Computed values

r2SCAN gives Ti3Nb2Ga intermetallic [P-3m1] a V/N of 16.9 Å³/atom.

r2SCAN predicts that Mg3TiPt12 intermetallic [P4/mmm] has a V/N of 15.1 Å³/atom.

r2SCAN+rVV10 predicts that Cu3SbTe4 [I-42m] has a minimum Cu–Te interatomic distance of 2.54 Å and a minimum Sb–Te interatomic distance of 2.83 Å.

r2SCAN predicts that CoFeN2 (cobalt iron nitride) [R3m] has a mean local plus induced spin moment per Co atom of 1.93 μB and a mean local plus induced spin moment per Fe atom of 3.04 μB.

r2SCAN predicts that TiNb3Ga4 intermetallic [Pmn2_1] has a mean atoms-in-molecules (AIM) charge on Ti of 1.03 e, a mean atoms-in-molecules (AIM) charge on Nb of 0.51 e and a mean atoms-in-molecules (AIM) charge on Ga of -0.64 e.

r2SCAN gives Sc4RuCu2In intermetallic [R-3m] a number of 5s electrons per indium atom in filled states of 1.3, an occupied In 5s band centre relative to EF of -6.03 eV, a number of 5p electrons per indium atom in filled states of 2.9 and an occupied In 5p band centre relative to EF of -2.26 eV.

r2SCAN+U gives mullite-type PrMn2O5 a V/N of 11.8 Å³/atom. As measured, it has a volume of 11.64 Å³/atom (diffraction).

r2SCAN+U gives Ca2NiSbO6 [P-1] a θCW of 9.4 K.

r2SCAN gives YAgAuAl [F-43m] a calculated energy gap of 0.00 eV.

r2SCAN gives ScPt2 intermetallic [I4_1/amd] an intensity reflection coefficient at 450 nm of 53 %, an intensity reflection coefficient at 550 nm of 53 %, an intensity reflection coefficient at 633 nm of 52 % and an intensity reflection coefficient at 650 nm of 52 %.

r2SCAN+SOC predicts that YAl3C3 (yttrium aluminum carbide) [P6_3/mmc] has a magnitude of the valence-band spin splitting of 0.00 meV, a spin-splitting coefficient αVB of 0.00 eV Å, a spin-orbit-induced spin splitting in the conduction band of 0.00 meV and a spin-splitting strength α in the conduction band of 0.00 eV Å.

HSE06 predicts that Y4Ga2O9 (yttrium gallium oxide) [Pbcn] has a calculated energy gap of 5.21 eV.

r2SCAN gives Sr2Ir4Ge3As [P-4m2] a free-carrier plasma energy without interband screening of 3.63 eV, a minimum principal-axis bare plasma energy ħω_p,min of 1.77 eV, a first (lowest) plasmon energy of 16.89 eV, a plasmonic FOM (−Re ε/Im ε) at 633 nm of 0.33, a fraction of incident sunlight absorbed by an opaque specimen of 42 % and a VLT (10 nm film) of 32 %.

r2SCAN predicts that Sr2Pt4ZnSb3 (strontium platinum zinc antimonide) [P-4m2] has an ωp of 4.21 eV, a square root of the mean-square Fermi velocity of 6.19 ×10⁵ m/s, a figure of merit ρ0λ of 18.1 ×10⁻¹⁶ Ω m², an ωp,min of 3.31 eV, a plasma frequency along the direction where it is highest of 4.59 eV and an electrical resistivity times electron mean free path (ρ·λ) for transport along the best axis of 14.9 ×10⁻¹⁶ Ω m².

r2SCAN gives Mg4IrPtSn2 [P-6m2] an interband contribution to ε2 at 0.5 eV of 29, an interband contribution to ε2 at 0.75 eV of 21, an interband contribution to ε2 at 1 eV of 18, an interband contribution to ε2 at 1.25 eV of 12, an interband contribution to ε2 at 1.5 eV of 13 and an interband contribution to ε2 at 2 eV of 17.

r2SCAN+rVV10 predicts that RbYPo2 [R-3m] has a mh* (ab plane) of 0.33 m0 and a c-axis hole effective mass of 2.1 m0.

r2SCAN predicts that TiNiIrGa intermetallic [I-4m2] has an ωp of 1.88 eV, a square root of the mean-square Fermi velocity of 3.27 ×10⁵ m/s, a figure of merit ρ0λ of 50.0 ×10⁻¹⁶ Ω m², an ωp,min of 1.57 eV, a plasma frequency along the direction where it is highest of 2.39 eV and an electrical resistivity times electron mean free path (ρ·λ) for transport along the best axis of 31.4 ×10⁻¹⁶ Ω m².

r2SCAN gives Li2Sb (lithium antimonide) [P-62c] a V/N of 19.8 Å³/atom. In the lab, it shows a volume of 19.83 Å³/atom (diffraction).

r2SCAN gives Pd3Cu2Au3 intermetallic [Pmmm] an intensity reflection coefficient at 450 nm of 51 %, an intensity reflection coefficient at 550 nm of 58 %, an intensity reflection coefficient at 633 nm of 62 % and an intensity reflection coefficient at 650 nm of 63 %.

r2SCAN predicts that MgCu6In [Amm2] has a bandwidth of hyperbolic dispersion of 0.00 eV and a mean ε2 over 800–2500 nm (interband only, no Drude term) of 33.

r2SCAN+rVV10 predicts that Ta2Mo2O11 (tantalum molybdenum oxide) [R-3m] has an EFG Vzz (Ta) of 4.09 ×10²¹ V/m², an asymmetry parameter η of the Ta EFG tensor of 0.00, a Ta quadrupolar coupling magnitude of 313 MHz, a max. NQR freq. (Ta) of 67.1 MHz, an EFG Vzz (Mo) of -1.50 ×10²¹ V/m² and an asymmetry parameter η of the Mo EFG tensor of 0.00.

r2SCAN gives Ac2MnSnS6 [P21/c] a mean atoms-in-molecules (AIM) charge on Mn of 1.29 e, a mean atoms-in-molecules (AIM) charge on Ac of 2.13 e, a mean atoms-in-molecules (AIM) charge on Sn of 1.65 e and a mean atoms-in-molecules (AIM) charge on S of -1.20 e.

r2SCAN+rVV10 predicts that K6MnTe4 (potassium manganese telluride) [P6_3mc] has a number of 3p electrons per potassium atom in filled states of 6.0, a potassium 3p band centre (filled states only, valence band top at zero) of -13.96 eV, a number of 3d electrons per manganese atom in filled states of 5.4, a manganese 3d band centre (filled states only, valence band top at zero) of -2.60 eV, a number of 5s electrons per tellurium atom in filled states of 1.8 and a tellurium 5s band centre (filled states only, valence band top at zero) of -9.61 eV.

r2SCAN gives Ba2Pt7Zn12 intermetallic [P-6] a mean Bader basin volume V_Bader of Ba of 23.9 Å3, a mean Bader basin volume V_Bader of Pt of 23.3 Å3 and a mean Bader basin volume V_Bader of Zn of 13.1 Å3.